When In₄NAs₃ (space group P3m1) (P = 3 GPa) is calculated with DFT-PBEsol (remark: without LO-TO splitting), the highest-frequency Γ mode without LO–TO splitting is 504 1/cm. We ran MS-PBEl on PtIrPr (space group Imma) and found that its calculated electronic band gap is 0.0 eV. We ran optB88-vdW on AlNiPtCo₂Si (space group I2₁2₁2₁) (biaxially strained by -0.5% in the (100) plane) and found that its density of electronic states g(E) within roughly 0.4 eV on either side of the Fermi level is 0.918 states/eV per atom. When ordered Sr₀.₅Ca₀.₅O₂ (space group C2) is calculated with PET-MAD-S 1.6 (machine-learned potential), the B0 is 84 GPa. When TiTe₂ (titanium ditelluride) (space group Fd3̄m) is calculated with DFT-PBEsol, the B0 is 44 GPa. Experiment gives TiTe2 (1T, CdI2-type trigonal, P-3m1) a bulk modulus of 28.6 GPa (powder, high-pressure synchrotron XRD). We ran hybrid DFT (HSE06) on Zn₅Cd₂Te₇ (space group R3m) and found that its calculated electronic band gap is 1.8 eV. We ran DFT-PBEsol on AlGa₂N₂P (space group Imm2) and found that its shear modulus (VRH average) is 78.66 GPa, its VRH-averaged elastic modulus E is 198.8 GPa, its Poisson's ratio (Hill) is 0.264, its theoretical Vickers hardness (Hv, empirical model) is 11.88 GPa, its longitudinal sound speed in the polycrystalline material is 7.333 km s⁻¹ and its transverse sound velocity vt of the polycrystalline aggregate is 4.153 km s⁻¹. We ran hybrid DFT (HSE06) on Zn₂Hg₂MgS₅ (space group Imm2) and found that its wavenumber of the lowest-lying optical phonon at the Brillouin zone centre (negative if imaginary) is 23.29 1/cm. When chalcopyrite magnesium silicon arsenide (biaxially strained by -1.5% in the (001) plane) is calculated with hybrid DFT (HSE06), the unit cell dimension a is 5.831 Å, the length of lattice vector c is 10.91 Å, the crystallographic density Dx is 3.621 g/cc, the mean distance to the closest neighbouring atom is 2.416 Å, the shortest Mg nearest-neighbour distance is 2.601 Å and the distance from magnesium to the furthest atom in its first coordination sphere is 2.601 Å. As measured, unstrained MgSiAs2 (I-42d) has a = 5.908, c = 10.6 Å. We ran DFT (r2SCAN) on Ta10SiGe (space group C2/m) and found that its average volume per atom is 17 A^3/atom. When Sn₂InCu₆Rh₃ (space group C2/m) (+4.5% [010]/[100] shear strain) is calculated with HISS, the density of electronic states g(E) within roughly 0.4 eV on either side of the Fermi level is 0.314 states/eV per atom, the E_strain is 4.914 meV atom⁻¹ and the τ is 2.430 GPa. We ran MACE-MPA-0 (machine-learned potential) on AgNa₂PO₄ (space group I4̄2m) and found that its B0 is 60 GPa. We ran DFT-PBEsol on PdPtBa₄ (space group C2/m) (remark: without LO-TO splitting) and found that its highest-frequency Γ mode without LO–TO splitting is 107 1/cm. When Ba4Te3Se (space group Pm-3m) is calculated with hybrid DFT (HSE06), the ΔHf is -2.1 eV/atom. When Al₂In₂P₃Sb (space group Pmm2) is calculated with PET-OMat-S+D3(BJ) (machine-learned potential), the wavenumber of the lowest-lying optical phonon at the Brillouin zone centre (negative if imaginary) is 43.61 1/cm, the average lattice thermal conductivity at 300 K is 11.62 W/m·K and the mean κ_lat of the monoisotopic crystal at T = 300 K is 11.67 W/m·K. When AuAg₃Se₂ (space group R3̄m) is calculated with DFT-PBEsol (remark: without LO-TO splitting), the highest-frequency Γ mode without LO–TO splitting is 276 1/cm.